Computed values

formula & symmetry & method & remark & average volume per atom [Å³ per atom] & observed \\
\hline
wurtzite indium(III) nitride & P6$_3$mc & PET-MAD-S 1.6+D3(BJ) (machine-learned potential) & - & 15.4 & volume = 15.39 Å³/atom (diffraction) \\
Zn2PI & R3m & PBE+D3(BJ) & - & 25.1 & - \\
cubic Si$_3$Ge$_5$ & P$\bar{4}$3m & Tersoff (force field) & - & 21.6 & - \\
In2AsP & P3m1 & r2SCAN+D3(BJ) & - & 26.7 & - \\
rhombohedral AlInO$_3$ & R32 & DFT (LDA) & - & 10.3 & - \\
tetragonal InSc$_4$N$_5$ & I4/m & PET-OMAD-S (machine-learned potential) & - & 11.4 & - \\
monoclinic Al$_2$Cu$_2$Pt & C2/m & PET-OMat-S (machine-learned potential) & - & 13.6 & - \\
monoclinic B$_3$N$_2$P & Cm & DFT-PBE & - & 10.2 & - \\
Y2O3 & R-3c & DFT-PBE & - & 14.7 & Y2O3 (Ia-3): volume = 14.81 Å³/atom (diffraction) \\
orthorhombic WNb$_4$Ta$_3$ & Pmmm & DFT-PBEsol & - & 17.3 & - \\
orthorhombic Al$_3$NiPtTi & Amm2 & EAM (force field) & doubtful: it relaxed to a cell whose proportions differ from the given one's by over 8% & 15.2 & - \\
Bi4P4TeS5 & P2/m & SevenNet-l3i5 (machine-learned potential) & doubtful: it relaxed to a cell whose proportions differ from the given one's by over 8% & 28.0 & - \\